Computed values

Crystal, Symmetry, System, Theory, Remark, Highest-frequency Γ mode without LO–TO splitting [cm⁻¹], expt.
CdTl4P4S, "R3m, no. 160", -, r²SCAN, without LO-TO splitting, 307, -
hexagonal LiO, P63/mmc, -0.8% biaxial strain in the (10-10) plane, PBEsol, without LO-TO splitting, 831, "unstrained LiO (P63/mmc): highest zone-centre phonon 790 cm⁻¹ (powder, Raman)"
BaAu2SiSe2Te2, C2, -, PBEsol, without LO-TO splitting, 386, -
InSnSb, P63mc, -2.4% uniaxial strain along [0001], r²SCAN, without LO-TO splitting, 133, -
InGa3P3Sb, P3m1, at 2 GPa, PBEsol, without LO-TO splitting, 374, -
GeSi7C2, "R3m, no. 160", -3% (0001) biaxial strain, PET-MAD-S 1.6 (machine-learned potential), without LO-TO splitting, 776, -
InGaSe2I2, Cm, "+1.5% biaxial strain in the (010) plane, other dimensions held", HSE06+D3(BJ), without LO-TO splitting, 268, -
NaSrP, "R-3m, no. 166", -, PET-OMat-S (machine-learned potential), without LO-TO splitting, 255, -
Al3BN4, P-43m, at 4.5 GPa, r2SCAN+D4, without LO-TO splitting, 806, -
BeHgMg2Se4, R3m, -, r²SCAN, without LO-TO splitting, 519, -
Cs3RbS2, P-4m2, at 0.5 GPa, PBEsol, without LO-TO splitting, 183, -
MgAlIn2, "I-4m2, no. 119", "ε_biax = +3% in the (001) plane, all other strains zero", HSE06, without LO-TO splitting, 176, -
SrHfIrAl, "F-43m, no. 216", -, BEEF-vdW, without LO-TO splitting, 263, -
Al2B3N5, "R3m, no. 160", -0.75% (0001) biaxial strain, PBEsol, without LO-TO splitting, 1209, -
NaCaLaH6, P3, -, PBEsol, without LO-TO splitting, 1117, -
AgZn2InS4, "I-42m, no. 121", -, r²SCAN, without LO-TO splitting, 334, -